Calculated properties

compound, symmetry, system, observed, theory, remark, result
Mg2YPd2, I4/mmm, -, -, HSE06, -, lowest Γ-point phonon frequency excluding acoustic modes (imaginary reported as negative) 89.97 cm^-1
KGeO6I, P312, -, -, PBEsol0, without LO-TO splitting, highest-frequency Γ mode without LO–TO splitting 754 cm^-1
ZnHgGe2O6, R3, -, -, r2SCAN, -, formation energy from the elements -1.36 eV per atom
Mg2Pd, I4/mmm, -, -, PBEsol, -, formation energy from the elements -0.50 eV per atom
CuSb2, Pnnm, -, -, PBEsol, -, average volume per atom 22.5 Å³/atom
CuGaAl2, Cmcm, -, -, SevenNet-l3i5 (machine-learned potential), without LO-TO splitting, highest-frequency Γ mode without LO–TO splitting 291 cm^-1
Bi4Se2S, R-3m, -, -, r2SCAN+D3(BJ), without LO-TO splitting, highest-frequency Γ mode without LO–TO splitting 217 cm^-1
Sc2SnGeO7, Cm, -, -, r2SCAN, -, formation energy from the elements -2.69 eV per atom
TeSeO6, R-3, -, -, evGW0@r2SCAN, -, calculated VBM–CBM gap 2.97 eV
HfTi2Fe2OsAl6, Cm, -, -, PBEsol, doubtful, electron effective mass m* 3.15 m_0
stannite copper zinc germanium selenide, I-42m, +3.6% shear strain between [001] and [100], -, CHGNet 0.3.0+D3(BJ) (machine-learned potential), -, lowest Γ-point phonon frequency excluding acoustic modes (imaginary reported as negative) 25.52 cm^-1
ZnCN2 (zinc cyanamide), R-3m, -, -, PET-OMAD-S (machine-learned potential), -, VRH shear modulus G 28.19 GPa; VRH-averaged elastic modulus E 78.32 GPa; elastic stiffness c11 149.0 GPa; elastic stiffness c12 68.32 GPa; elastic stiffness c13 83.25 GPa; elastic stiffness c33 390.2 GPa
Mn3Pb, P6_3/mmc, -, -, WC, -, net spin moment 2.71 μB/atom
Pt4Si3Ge5, P-43m, -, -, TPSS, doubtful, "E_mix (ref. PtSi2 and PtGe2, both Fm-3m) 28.39 meV per atom"
SO3 (sulfur trioxide), P2_1/c, +4.5% shear strain between [001] and [010], -, rVV10, -, energy relative to the unstrained structure 0.646 meV per atom; shear stress component 0.350 GPa
BaRuRhP2, I-4m2, -, -, PBEsol, -, basal-plane ρλ 16.65 10⁻¹⁶ Ω m²; ρ × λ parallel to the c axis 33.15 10⁻¹⁶ Ω m²; ν_H 0.264; v_L (polycrystal) 5.041 km/s; v_t (polycrystal) 2.856 km/s; elastic-constant Debye temperature T_D 352.5 K
GaAl2PAs2, Imm2, -, -, PBEsol, -, v_t (polycrystal) 3.344 km/s; elastic-constant Debye temperature T_D 395.2 K
AgSnF3, P1, -, -, ωB97X, -, calculated VBM–CBM gap 7.40 eV
WMo3, C2/m, -, -, HSE06, -, average volume per atom 15.5 Å³/atom
ZrTi2CuN, P4/mmm, -, -, mBEEF, -, formation energy from the elements -0.83 eV per atom
Ruddlesden-Popper barium orthostannate, I4/mmm, +0.8% biaxial strain in the (001) plane, -, DD-RSH-CAM, -, calculated VBM–CBM gap 5.65 eV
NaCdAs, F-43m, -, NaCdAs (Pnma): volume 22.71 Å³/atom (diffraction), rSCAN, -, average volume per atom 23.4 Å³/atom
As2Se3 (arsenic triselenide), P-3m1, -, As2Se3 (P21/c): volume 25.62 Å³/atom (diffraction), LDA, -, average volume per atom 22.2 Å³/atom
Ba2BiNbO6, C2/m, +0.8% uniaxial strain along [001], -, r2SCAN, without LO-TO splitting, highest-frequency Γ mode without LO–TO splitting 748 cm^-1
SrLaAgGe, F-43m, -, -, HSE06, without LO-TO splitting, highest-frequency Γ mode without LO–TO splitting 133 cm^-1
Nb3Mn, Cmmm, -, -, PBEsol, -, incompressibility 198 GPa
Mo2RhAg, Pmmm, on the lattice of Mo2RhNi, -, PET-OMat-S (machine-learned potential), without LO-TO splitting, highest-frequency Γ mode without LO–TO splitting 262 cm^-1
Ga5As4Sb, Cm, -, -, PBEsol0, -, calculated E_g (direct) 1.522 eV
Ca8Cd3Ag, P422, -, -, r2SCAN, -, lowest Γ-point phonon frequency excluding acoustic modes (imaginary reported as negative) 12.54 cm^-1
Mg4La5Y3, I4/mmm, -, -, r2SCAN+SOC, -, calculated VBM–CBM gap 0.00 eV
MnIr2, Cmmm, +1.2% uniaxial strain along [010], -, r2SCAN, doubtful: two programs disagree under PBEsol, shortest Ir–neighbor distance in the first coordination shell 2.656 Å
BiSbTe3, P2/m, at 1 GPa, -, optB88-vdW, -, average volume per atom 34.6 Å³/atom